Computed values

[HSE12s] Pb4SnSe4Te (010) surface in Cm, 8.7 Å film: calculated E_gap = 1.34 eV [expt.: bulk Pb4SnSe4Te (alloy, Fm-3m): band gap 0.14 eV (300 K, handbook value)]
[HSE06] Zn3Se2Te in P63mc, (10-10) surface, 3.5 Å film: calculated E_gap = 2.87 eV
[SCAN0] Na4C4PN3 in Fmm2: calculated E_gap = 5.59 eV
[HSE06] Mg2CdZn2Se5 in Imm2, (100) surface, 8.2 Å film: calculated E_gap = 3.04 eV
[HSE06] CaIr2B2, slab model of the (010) surface, about 9 Å thick: calculated E_gap = 0.00 eV
[HSE06] ε-dititanium nitride (110) surface in P42/mnm, 13.9 Å film: calculated E_gap = 0.00 eV
[HSE12] PtNi2Si3 in R3m: calculated E_gap = 0.00 eV
[MS-PBEl] MgPt2In, (100) film, about 8 Å thick ({110} on the underlying tetragonal axes), with Al for the outermost In: calculated E_gap = 0.00 eV
[HSE06] InSbTe2 in R3m, (11-20) surface, 6.4 Å film: calculated E_gap = 0.24 eV
[HSEsol] ZrRhAg2 (100) surface in I4/mmm, 7.6 Å film: calculated E_gap = 0.00 eV
[HSE12s] Mg2Cd3S4Se (11-20) surface in R3m, 8.2 Å film: calculated E_gap = 3.03 eV
[HSEsol] TiV3 (001) surface in Cmcm, 6.3 Å film: calculated E_gap = 0.00 eV